| Formula | Space group | System | Theory | Remark | Result | lab value |
|---|---|---|---|---|---|---|
| ZrGe | Fm-3m | - | r²SCAN | - | shear modulus μ 53 GPa; modulus of elasticity in tension 138 GPa | - |
| HfPd$_{5}$Te$_{2}$ | I4/mmm, tetragonal | - | r²SCAN | - | heat of formation -0.7 eV atom⁻¹ | - |
| ZnBeSe2 | Pmc21 | - | r²SCAN | - | theoretical E$_{g}$ (direct) 2.98 eV; theoretical SOC-corrected band gap 2.90 eV | - |
| Ca8(OH)14Te·H2O | P1 | - | r²SCAN+rVV10 | - | shear modulus μ 14 GPa; modulus of elasticity in tension 36 GPa | - |
| ordered ZnTe$_{0.5}$S$_{0.5}$ | Cm, monoclinic | - | HSE06 with spin-orbit coupling where it matters, averaged at 300 K, over all directions | - | ⟨m$_{h}$*⟩ (HSE06) 0.42 m0 | - |
| LiAg$_{3}$O$_{4}$ | P2$_{1}$/c, monoclinic | - | r²SCAN | - | volume per atom 12 Å³/atom | - |
| BiSb$_{2}$AsO$_{6}$ | P$\bar{1}$, triclinic | - | r²SCAN | - | mean specific surface energy of the Wulff polyhedron 0.18 J m-2; surface area fraction of the dominant form on the equilibrium crystal shape 42 %; flatness of the minimum-surface-energy crystal shape 2.45; elongation of the crystal's equilibrium form 2.23; 5 nm particle formation energy -1.314 eV atom⁻¹ | - |
| triclinic CaSi$_{2}$O$_{5}$ | - | - | r²SCAN | - | net magnetic moment μ 0.0 μ_B/atom | - |
| LiBaSnTaO6 | R3 | - | r²SCAN | - | volume per atom 13 Å³/atom | - |
| Co$_{3}$InSnS$_{2}$ | R$\bar{3}$m, rhombohedral | - | r²SCAN | - | heat of formation -0.3 eV atom⁻¹ | - |
| CuMg$_{24}$Cd$_{7}$O$_{31}$F (121) | Cm, monoclinic | - | r²SCAN | may be polar | γ$_{surf}$ 1.5 J m-2 | - |
| ordered Ge$_{0.875}$Si$_{0.125}$O$_{2}$ | P2, monoclinic | $\mathrm{V_{O}}$ | the study of a defect in HSE06 (with r²SCAN's lattice and size correction) | - | E$_{C}$ − E$_{D}$ (HSE06) 3.76 eV; ΔE between deepest V$_{anion}$ level and nearest band edge (HSE06) 1.98 eV | - |
| TiO2 | Fd-3m | (110) surface | r²SCAN | - | ionisation energy 7.8 eV | TiO2 (P42/mnm): ionisation energy 8 eV ((110) face) |
| Mn5Si3 | P63/mcm | (11-22) surface | r²SCAN | - | work function φ 4.3 eV | - |
| Sm$_{2}$LuMnO$_{6}$ | P2$_{1}$/c, monoclinic | - | r²SCAN+U | 4f levels left out | theoretical band-gap energy 2.0 eV | - |
| Ti$_{2}$Ir$_{3}$ | I4/mmm, tetragonal | - | r²SCAN | - | volumetric mass density 15.04 g/cm3; formation energy with respect to competing phases 185 meV/atom; atomization energy per atom 6.85 eV atom⁻¹; electronic density of states at the Fermi level N(E$_{F}$) 0.49 per eV per atom | - |